First-principles data

## sodium chloride (NaCl)
r²SCAN results
volume: 21.7 Å³/atom
measured: volume 21.99 Å³/atom (293 K, diffraction)

## InAl6Sb7 (space group R3m)
r²SCAN results
bulk modulus: 54 GPa

## In3B2AsSb4 (space group R3m)
r²SCAN results
remark: without LO-TO splitting
top optical phonon: 578 cm-1

## K4AuHCl2 (space group P2/m)
GGA-PBEsol results
remark: without LO-TO splitting
top optical phonon: 435 cm-1